First-principles data

When RuIrO4 (Cmmm) is calculated with LDA, the θD^el is 508.2 K.

We ran PBEsol on monoclinic Zn2Cd2SeTe3 (C2) and found that its calculated energy gap is 0.77 eV.

We ran PBEsol on tetragonal NiAgCu2 (P4mm) and found that its ΔEf is 0.11 eV atom⁻¹.

When CsNiCl3-type CsCdBr3 (under uniaxial strain of +1% in the [0001] direction, other dimensions fixed) is calculated with PBEsol, the min. optical phonon freq. at Γ (imag. as negative) is 18.37 cm⁻¹, the average ε∞ is 3.539, the orientationally averaged refractive index in the long-wavelength limit is 1.881 and the Δn (ne − no) is 0.048. Experiment gives unstrained CsCdBr3 (P63/mmc) a refractive index of 1.76 (at 1000 nm, quoted in a review table).

We ran SevenNet-0 (machine-learned potential) on HfSi2N4 (I-42d) and found that its ΔEf is -1.19 eV atom⁻¹.

We ran PET-MAD-S 1.6 (machine-learned potential) on cubic PtSTe (F-43m) and found that its ΔEf is -0.45 eV atom⁻¹.

When TaNbC2 (P-6) is calculated with PET-MAD-S 1.6 (machine-learned potential), the bulk modulus B0 is 264 GPa.

When tetragonal PtAl (P4/mmm) is calculated with r²SCAN, the mean density of states in a window of roughly ±0.4 eV centred on EF is 0.319 states/eV per atom.